Calculated properties

Formula & Space group & System & expt. & Theory & Remark & Result \\
\hline
CoNi3Si4 & P21/m & (012) surface & - & DFT (r2SCAN) & - & meta-GGA (r2SCAN) adsorption energy for *F -1.99 eV \\
Ni2Cu2Zn3Sn & P-4m2 & (100) surface & - & DFT (r2SCAN) & on the NiCuZn2 side of (100), next to Ni & dissociation barrier of adsorbed H2 (r2SCAN) 0.09 eV; r2SCAN transition-state energy for H2 dissociation -0.24 eV \\
Co5FeMn2Sn2 & I4/mmm & - & - & DFT (r2SCAN) & - & largest atomic magnetic moment 3.74 Bohr magnetons; saturation magnetization 1.55 T; magnitude of the spin polarisation P at the Fermi energy 3 %; energy gain of the FM state over the most stable alternative spin configuration 8 meV per magnetic atom \\
Cu3K6MnS8Se4Ta2 & Fddd & - & - & r2SCANh & - & largest atomic magnetic moment 2.96 Bohr magnetons; saturation magnetization 0.00 T; energy gain of the FM state over the most stable alternative spin configuration -11 meV per magnetic atom \\
Co3S5Tl & P2_1/m & - & - & r2SCAN+rVV10 & - & net spin moment 0.00 μB per atom \\
ThNiIrGa2 & P4/nmm & (112) surface & - & DFT (r2SCAN) & - & meta-GGA (r2SCAN) adsorption energy for *H -0.65 eV; ΔE_CH3* (r2SCAN) 0.58 eV; E_ads(H) − E_ads(CH3) (r²SCAN) -1.22 eV \\
Cl5RhSn(100) slab & P2_1 & - & - & DFT (r2SCAN) & - & surface energy γ 0.02 J/m^2 \\
SiTe2Th2 & R-3m & - & - & HSE06+D3 & - & calculated bandgap 0.00 eV \\
ZnS & Cmcm & - & ZnS (wurtzite, P63mc): density 4 g/cm³ (293 to 298 K) & rev-vdW-DF2 & - & theoretical density 3.57 g/cm^3; energy relative to the most stable decomposition products 288 meV per atom \\
Ca3CuNi4O15Sr3 & C2 & - & - & DFT (r2SCAN) & - & largest atomic magnetic moment 0.59 Bohr magnetons; saturation magnetization 0.00 T; energy gain of the FM state over the most stable alternative spin configuration -4 meV per magnetic atom \\
Bi2C8NaTaZr8 & P3m1 & - & - & DFT (r2SCAN) & - & theoretical density 7.87 g/cm^3; energy relative to the most stable decomposition products 38 meV per atom; cohesive energy per atom 6.86 eV per atom; total density of states (TDOS) at EF 0.34 per eV per atom \\
LiVMoO6 & P-1 & (101) surface & - & DFT (r2SCAN) & - & surface energy γ 0.30 J/m^2 \\
Mn2NiPd5 & Cmmm & - & - & DFT (r2SCAN) & - & calculated bandgap 0.00 eV \\
AuCu4Th & F-43m & - & - & DFT (r2SCAN) & - & ΔEf -0.30 eV per atom \\
Mg23Mo8O48Ru & R3 & - & - & hybrid DFT (HSE06) & - & ΔEf -2.39 eV per atom \\
calcite-type CCdO3 & - & - & volume 11.39 Å³/atom (diffraction) & DFT (r2SCAN) & - & atomic volume 11.5 Å³/atom \\
N2ThY & R-3m & - & - & DFT (r2SCAN) & - & ΔEf -1.82 eV per atom \\
BeCd2Te3 & P2_1/c & - & - & hybrid DFT (HSE06) & - & calculated min. direct gap 2.32 eV \\
Ac2Mo3O12 & C2/c & - & - & DFT (r2SCAN) & - & calculated bandgap 4.17 eV \\
Ru3Si3Y2 & P4/nmm & - & - & DFT (r2SCAN) & - & shear modulus μ 76 GPa; E 191 GPa \\
ordered AlSb0.5P0.5 & I-42d & - & - & hybrid DFT (HSE06) & - & calculated bandgap 1.80 eV \\
Au7Cu11Si2(011) slab & P1 & - & - & DFT (r2SCAN) & - & surface energy γ 1.24 J/m^2 \\
Cu3KS4W & P2_1 & compare: mixture & - & BEEF-vdW & - & formation energy calculated with the BEEF-vdW functional -0.620 eV per atom; Bayesian error estimate for the energy of formation (BEEF-vdW) 0.080 eV per atom; uncertainty in the energy above the competing-phase mixture 6 meV per atom; fraction of the ensemble in which it is lower in energy than the mixture of competing phases 0.00 % \\
full-Heusler Fe2TiGe & Fm-3m & compare: mixture & - & DFT (LDA) & - & volume in the local-density approximation 11.32 Å³/atom; LDA formation energy -0.569 eV per atom \\